Calculated properties

Q: What does HSE06 give for CaSnO3 in R-3?
A: The computed E_g (direct) is 5.07 eV and the computed band-gap energy (incl. SOC) is 4.80 eV.
In experiments on CaSnO3 (R-3), the band gap is 4.4 eV (powder, optical absorption).

Task: estimate the HSE06 result for GaTaN₂ in R3m.
Answer: computed E_g (direct) 1.71 eV, mass density 10.55 g/cm^3 and decomposition energy ΔE_d (compound minus competing phases) 340 meV atom⁻¹

Q: What does HSE06 give for LaTa₃O₉ in Pnma?
A: The computed E_g (direct) is 4.36 eV, the mass density is 8.68 g/cm^3 and the decomposition energy ΔE_d (compound minus competing phases) is 11 meV atom⁻¹.

Task: estimate the HSE06 result for B-Ta2O5 in C2/c.
Answer: computed E_g (direct) 4.94 eV
When Ta2O5 (Amm2) is measured, the band gap is 4.0 eV (powder, diffuse reflectance).

Task: estimate the HSE06 result for Cu₄B₄TeSe₇ in P1.
Answer: computed E_g (direct) 2.77 eV, computed band-gap energy (incl. SOC) 2.44 eV, mass density 5.77 g/cm^3 and decomposition energy ΔE_d (compound minus competing phases) 42 meV atom⁻¹

Task: estimate the HSE06 result for CrMoN4 in P-6m2.
Answer: computed E_g (direct) 0.40 eV

Task: estimate the r2SCAN result for half-Heusler LiAlSi.
Answer: computed E_g (direct) 1.96 eV

Q: What does r²SCAN+U give for Tl5V3O12 in Ia-3d?
A: The computed E_g (direct) is 1.44 eV and the computed band-gap energy (incl. SOC) is 1.44 eV.